Formula, Space group, Case, Functional, Remark, Mean atomic volume [Å^3/atom], experiment
C15 TiCr2, -, -, PET-OMat-S (machine-learned potential), -, 13.4, TiCr2 (P63/mmc): volume = 14.05 Å³/atom (diffraction)
SiGe3C, Imm2, -, PBEsol, -, 17.3, -
Fr2ZnCdAs2, P-6m2, 1 + 1 superlattice, PBEsol, -, 33.0, -
Ta2Co, I4/mcm, -, PBEsol, -, 15.0, volume = 15.49 Å³/atom (diffraction)
Pb3SnTe4, C2/m, -, SevenNet-0 (machine-learned potential), -, 34.8, -
Cu3In, I4/mmm, -, r2SCAN, -, 13.8, -
GeSi3, I-42d, -, PET-MAD-S 1.6 (machine-learned potential), -, 20.8, -
KRbGd2Se2S2, P2/m, 1 + 1 superlattice, MACE-MPA-0 (machine-learned potential), -, 29.7, -
TaNb3Co4, I4mm, -, HSE06, -, 14.0, -
Ru3AsP, P3m1, 1 + 1 superlattice, PBEsol, -, 14.3, -
CsCu2Cl2I, P21/m, -, r2SCAN, -, 29.0, -
Au2MnRhS4, P2/c, 2 + 2 superlattice, HSE06, doubtful: the cell isn't fully relaxed, 18.1, -